Calculated properties

Compound, Symmetry, Case, Theory, Remark, Result, measured
NaScBi₂O₆, R3, -3% biaxial strain parallel to (0001), PBEsol, doubtful, static dielectric constant 20.7, -
GePbSi₃C₄Sn, P1, -, PET-OMAD-S (machine-learned potential), -, volume 14.5 Å³ per atom, -
SrAg2PbCl6, R-3, at 3 GPa, HISS, -, calculated smallest direct gap 5.285 eV, -
NbTaAl₁₀, P312, -, PBEsol, -, volume 16.0 Å³ per atom, -
ZrPdAuZn, F-43m, -, MACE-MPA-0 (machine-learned potential), -, shear modulus (Hill average) 14.77 GPa; Young's modulus (Hill average) 42.61 GPa; Poisson's ratio (Hill average) 0.442; longitudinal speed of sound in a polycrystal 3.617 km/s; transverse speed of sound in a polycrystal 1.164 km/s; elastic Debye temperature 151.9 K, -
Ba₂Te₂SeS, P1, +2.4% biaxial strain parallel to (001), HSE06, without LO-TO splitting, highest zone-center phonon frequency 316 cm⁻¹, -
Cd₄HgTe₅, R3m, -, LDA, -, calculated smallest direct gap 0.408 eV, "Cd4HgTe5 (alloy, F-43m): band gap 1.05 eV (300 K, optical transmission)"
Ni₂CuAl₅, Pm, -, PBEsol, without LO-TO splitting, highest zone-center phonon frequency 464 cm⁻¹, -
Na₂Pd₃, Immm, -, rev-vdW-DF2+U, -, density of states within about 0.2 eV of the Fermi level 0.524 states/eV per atom, -
NaSbO₂, C2/c, -, PBEsol, -, formation energy -1.52 eV per atom, -
OsHCl₆, C2/m, at 2 GPa, PBEsol, -, net magnetic moment 0.00 μB per atom, -
KAlC₂O₆, R-3, -, r²SCAN, -, lattice constant a 4.710 Å; lattice constant c 17.75 Å; density 2.717 g/cm³; mean distance to the nearest neighbour 1.490 Å, -
In₂Al₂PSb₃, Pmm2, -, PBEsol, doubtful, mean electron effective mass 0.05 electron masses, -
Cu₂Co₂PtNi, P4/mmm, -1% biaxial strain parallel to (001), PBEsol, -, "density of states within about 0.2 eV of the Fermi level 1.101 states/eV per atom; spin polarisation near the Fermi level -66.28 %; largest spin moment on one atom 1.714 μB; energy relative to the unstrained cell 1.588 meV/atom; mean in-plane stress, positive in tension -2.413 GPa", -
zinc-blende MgSe, F-43m, "+2.4% biaxial strain in (111), no Poisson relaxation", r2SCAN+D3(BJ), -, lowest optical phonon at the zone centre (negative if imaginary) 258.5 cm⁻¹; mean electronic relative permittivity 4.239; long-wavelength refractive index (mean over directions) 2.059; birefringence (extraordinary less ordinary index) -0.006, "unstrained MgSe (rock salt, Fm-3m): refractive index 2.44 (at 589 nm); unstrained MgSe (rock-salt, Fm-3m): electronic permittivity 5.95"
InNbO₄, P2/c, at 8 GPa, PBEsol, -, volume 11.5 Å³ per atom, InNbO4 (P2/c) at ambient pressure: volume 11.96 Å³/atom (diffraction)
HfCo3B, Pm-3m, -, N12-SX, -, volume 11.1 Å³ per atom, -
Cs2MgI2Br2, I4/mmm, -, PBEsol, -, elastic constant C33 26.49 GPa; elastic constant C44 2.25 GPa; highest zone-centre vibration of the computed cell 202.4 cm⁻¹; energy of mixing from Cs2MgBr4 and Cs2MgI4 in the I4/mmm structure -19.90 meV/atom; Poisson's ratio (Hill average) 0.324, -
H, Pa-3, at 2 GPa, vdW-DF, without LO-TO splitting, highest zone-center phonon frequency 4367 cm⁻¹, H2 (P63/mmc) at ambient pressure: highest zone-centre phonon 4150 cm⁻¹ (coherent Raman spectroscopy of the Q1(0) vibron)
MoPt4, I4/m, +1% biaxial strain in the (001) plane, MEAM (force field), -, volume 15.0 Å³ per atom, -
MgNbCo2, P4/mmm, on the lattice of MgNbPt2, HSEsol, -, density of states within about 0.2 eV of the Fermi level 0.373 states/eV per atom, -
PtNi₄, I4/m, -, WC, -, calculated band gap 0.00 eV, -
ZnSiSb₂, Pna2₁, -, PBEsol, -, volume 27.0 Å³ per atom, -
RbLiCdS₂, I-4m2, -, PBEsol, -, elastic Debye temperature 224.6 K, -